* NaCl-type SrSe, +2.4% axial strain in the [001] direction: GGA-PBEsol (remark: without LO-TO splitting) top zone-centre optical mode 141 cm^-1; vs expt.: unstrained SrSe (Fm-3m): zone-centre TO phonon = 141 cm⁻¹
* trigonal Cd2AsCl [P3m1], at a pressure of 1.5 GPa: GGA-PBEsol wavenumber of the lowest-lying optical phonon at the Brillouin zone centre (negative if imaginary) 25.85 cm^-1
* monoclinic KHAs2O6 [P2_1/c], under biaxial strain of +2.4% in the (100) plane: GGA-PBE longest O bond length in the first coordination shell 1.947 Å, out-of-plane strain ε⊥ for the (100) orientation -2.171 %
* Pt2Mo-type Ni2V, under biaxial strain of -0.5% in the (100) plane: MEAM (force field) (remark: doubtful: it relaxed to a cell whose proportions differ from the given one's by over 8%) volume 12.1 A^3/atom; vs expt.: unstrained Ni2V (Immm): volume = 11.57 Å³/atom (diffraction)
* trigonal Sn2Cu9Au [P3m1]: GGA-PBE volumetric mass density 9.115 g/cm^3, average nearest-neighbor distance ⟨dNN⟩ 2.609 Å, a-axis lattice constant 2.932 Å, cell parameter along the c axis 24.62 Å, mean bond length between the Sn site and its 12 nearest neighbours 2.883 Å
* orthorhombic CrTi2N3 [Immm]: GGA-PBEsol near-Fermi-level density of states (DOS, window half-width ≈ 0.2 eV) 0.370 states/eV per atom, spin polarization P close to the Fermi level -19.13 %, largest atomic spin magnetic moment 1.965 μB
* rhombohedral AlAuS2 [R3m]: PET-OMat-S (machine-learned potential) wavenumber of the lowest-lying optical phonon at the Brillouin zone centre (negative if imaginary) 61.50 cm^-1
* monoclinic PtHfS4 [P2/m], under biaxial strain of +2.4% in the (100) plane: PET-OMat-S+D3(BJ) (machine-learned potential) volume 20.3 A^3/atom
* monoclinic B6AsSb5 [Cm]: MACE-MPA-0 (machine-learned potential) θD from elastic constants 390.3 K
* cubic SrB6 [Pm-3m]: PBE+D3(BJ) calculated VBM–CBM gap 0.00 eV; vs expt.: band gap = 1.15 eV (cubic hexaboride, single crystal, ARPES)
* rhombohedral AlCuO2 [R-3m], using the CuRhO2 cell parameters: DFT-LDA calculated VBM–CBM gap 1.57 eV
* cubic Co2Mo [Fd-3m], +1.5% axial strain in the [001] direction: BLYP calculated VBM–CBM gap 0.00 eV
* tetragonal Yb2SO [P4/mmm], under biaxial strain of +2% in the (001) plane: GGA-PBEsol (remark: 4f levels left out) calculated lowest direct bandgap 1.972 eV
* trigonal CSiO4 [P-3m1]: r²SCAN volumetric mass density 2.110 g/cm^3, average nearest-neighbor distance ⟨dNN⟩ 1.453 Å, a-axis lattice constant 4.859 Å, cell parameter along the c axis 8.013 Å, mean bond length between the C site and its 4 nearest neighbours 1.433 Å
* As2PCl [P3m1]: PBE+D3(BJ) volume 20.4 A^3/atom
* orthorhombic AlSb [Immm]: MACE-MPA-0 (machine-learned potential) highest phonon frequency at q = 0 for the cell used in the calculation 191.2 cm^-1